Simulation summary

Compound, Symmetry, Case, Method, Remark, Result, measured
ZrAgYS4, Imma, "substitutional Bi impurity at the S site (next to 1 Ag, 2 Y and 1 Zr), 1 in 16", HSE06, doubtful: it includes the strain energy of another functional's geometry, substitutional energy 4.13 eV, -
Zn2CdMgTe4, R3m, -, r²SCAN+D3(BJ)-ATM, -, conduction-band effective mass 0.12 m0, -
Pb6YSr, Fm-3m, -, HSE06, -, formation energy from the elements -0.38 eV/atom, -
Zn2ZrHf, P4/mmm, "neutral Zn-on-Hf antisite, 32-atom cell, from the pure elements", SevenNet-0+D3(BJ) (machine-learned potential), -, formation energy 0.48 eV, -
TaNb2Mo3, Cmm2, "(100) surface, 9.6 Å film", rev-vdW-DF2, -, workfunction 3.75 eV, -
YPSe4, P-1, "free-standing 2D crystal, 1 layer", LDA, -, ionisation energy 6.16 eV, -
GaAgS2, I4/mcm, -, PBEsol, doubtful, refractive index at 589 nm 3.459; k at 589 nm 0.138, "GaAgS2 (chalcopyrite, I-42d): refractive index 2.4 (mid-infrared)"
Ag3TeS3F, R3m, -, PBEsol, -, mean atomic volume 22.7 Å³ per atom, -
SnHg2GeAs4, I-4, -, revM11, doubtful, calculated largest energy gap near the Fermi level 1.175 eV; calculated electronic gap between occupied and empty levels 1.175 eV, -
Ti3Te4(1 1 0), C2/m, 3.6 Å film, r²SCAN, -, workfunction 4.36 eV, -
Ni8Ti15La, Imm2, -, PBEsol, -, N(E) within ~0.4 eV of EF 1.486 states/eV per atom, -
Cu2CoTi, Fmmm, -, r²SCAN, -, mean atomic volume 11.9 Å³ per atom, -
Cs4SSe, R-3m, "Te substituting for S, 1 in 4", PET-OMat-S (machine-learned potential), -, substitutional energy 0.01 eV, -
MgZn2-type Os2Yb, -, "substitutional Ta impurity at the Yb site, 1 in 12", r²SCAN+SOC, -, N(E) within ~0.4 eV of EF 2.955 states/eV per atom, -
Zr3NbSe8, R-3m, "sheet, 1 layer", r²SCAN+D3(BJ), -, formation energy from the elements -1.30 eV/atom, -
Al5CuPtCo(1 1 0), P4mm, 4.0 Å film, PBEsol, -, workfunction 4.62 eV, -
SnInAg5, P4/mmm, "substitutional Ga impurity at the Sn site, 1 in 4", optB88-vdW, doubtful: it includes the strain energy of another functional's geometry, substitutional energy -0.11 eV, -
Mg2SeTe, R3m, "neutral Se self-interstitial, 52-atom cell, from the pure elements", PBEsol, -, formation energy 0.77 eV, -
IrSr2(1 1 0), Fm-3m, 7.6 Å film, rev-vdW-DF2, -, N(E) within ~0.2 eV of EF 0.847 states/eV per atom, -
Sc4GeTe3, Cmmm, "I substituting for Te (site 2 of 2), 1 in 12", HSE06, -, N(E) within ~0.4 eV of EF 0.400 states/eV per atom, -
NiMnAc2O6, C2/m, "substitutional Pb impurity at the Mn site, 1 in 4", r²SCAN, -, total spin magnetic moment of the cell 17 μ_B; highest spin magnetic moment among all atomic sites 2.828 μ_B, -
Tl5LaS4, C2/m, -, PBEsol, -, harmonic average of the effective mass of holes over crystal directions 0.335 m0; VRH shear modulus G 11.89 GPa; polycrystalline Young's modulus (Hill) 30.16 GPa; Poisson's ratio from the Hill-averaged bulk and shear moduli 0.269; longitudinal sound velocity vl (polycrystalline) 2.251 km/s, -
La2LiO3H(0 1 0), Immm, 9.3 Å film, N12-SX, doubtful: it includes the strain energy of another functional's geometry, γ_surf 1.05 J/m2, -
Na2CN2(0 1 0), C2/m, 9.9 Å film, LDA, -, ionisation energy 4.56 eV, -
Pt2Mg, I41/amd, "neutral Mg-on-Pt antisite (next to 4 Mg and 8 Pt), 24-atom cell", r²SCAN, -, N(E) within ~0.4 eV of EF 0.397 states/eV per atom, -
Sn2PbCs2Te4(0 1 0), C2/m, 8.8 Å film, PBEsol, -, EA 3.59 eV, -
Zr3As2, -, "(001)-cut slab, about 10 Å thick, with Ta for the outermost Zr", WC, -, N(E) within ~0.2 eV of EF 0.792 states/eV per atom, -
HgAg2I4, I-42m, "substitutional Zn impurity at the Hg site, 1 in 8", PBEsol, -, calculated largest energy gap near the Fermi level 1.116 eV; calculated electronic gap between occupied and empty levels 1.116 eV, "HgAg2I4 (I-4): band gap 2.45 eV (nanostructure, diffuse reflectance)"
Li3PO4, I-42m, -, HSE06, -, calculated band gap 7.93 eV, "Li3PO4 (γ, Pnma): band gap 8.0 eV (single crystal)"
GaZn2Ti3, C2/m, "substitutional Si impurity at the Ga site, 1 in 6", LDA, doubtful: it includes the strain energy of another functional's geometry, substitutional energy -0.33 eV, -
ZnBeMgTe3, P3m1, -, HSE06, -, calculated direct band gap 2.797 eV, -
MgPSe3, -, "substitutional S impurity at the Se site in a sheet, 1 in 24", rev-vdW-DF2, -, EA 3.97 eV, -